First-principles data

Within PBEsol, VWC2 (space group Pmm2) (-3% biaxial strain in the (001) plane) is found to have a volume of 9 Å3/atom.
the niobium molybdenum tungsten selenide NbMo$_2$WSe$_8$ (space group Pmm2) was studied in rVV10, where its volume equals 22 Å3/atom.
Within LDA, SnSi$_5$C$_6$ (space group C2) (at 20 GPa) is found to have a volume of 10 Å3/atom.
Experiment gives CuZn (Pm-3m) a volume of 12.77 Å³/atom (diffraction). Within PBE, beta-brass (CuZn) (space group Pm-3m) is found to have a volume of 13 Å3/atom.
the indium gallium aluminum oxide InGa$_2$AlO$_6$ (space group R3) was studied in PBEsol, where its volume equals 10 Å3/atom.
Within PBE, TiVMoN3 (space group P3m1) (at 4.5 GPa) is found to have a volume of 9 Å3/atom.
In experiments on Cs2SnI6 (Fm-3m), the volume is 43.67 Å³/atom (293 K, diffraction). Within PET-MAD-S 1.6 (machine-learned potential), cesium tin(IV) iodide (Cs$_2$SnI$_6$) (space group Fm-3m) is found to have a volume of 45 Å3/atom.
In2GaAsSb2 (space group P3m1) (+1% uniaxial strain along [1-100]) was studied in PBE, where its volume equals 32 Å3/atom.
Within MACE-MPA-0 (machine-learned potential), the sodium copper bromide NaCu$_2$Br$_3$ (space group Cmcm) is found to have a volume of 27 Å3/atom.
Within PBE, MnCoTe$_2$S$_2$ (space group Pm) ((001) plane strained biaxially by +2.4%) (remark: doubtful) is found to have a volume of 19 Å3/atom.
Within PBEsol, GaBNSb (space group R3m) is found to have a volume of 15 Å3/atom.
Within PBEsol, the scandium copper aluminum oxide ScCu$_2$AlO$_4$ (space group C2/m) ((001) plane strained biaxially by +1.5%) is found to have a volume of 11 Å3/atom.
Within PET-OMat-S (machine-learned potential), the Nb-Mo compound NbMo (space group R-3m) is found to have a volume of 17 Å3/atom.
Within PBE+D3(BJ), the niobium platinum selenide NbPtSe$_4$ (space group P2/m) (at 2 GPa) is found to have a volume of 20 Å3/atom.
Within PET-OMat-S (machine-learned potential), GeSi$_2$O$_6$ (space group C2) is found to have a volume of 14 Å3/atom.
Within PET-MAD-S 1.6 (machine-learned potential), the gallium scandium aluminum nitride Ga$_4$ScAlN$_6$ (space group Cm) is found to have a volume of 12 Å3/atom.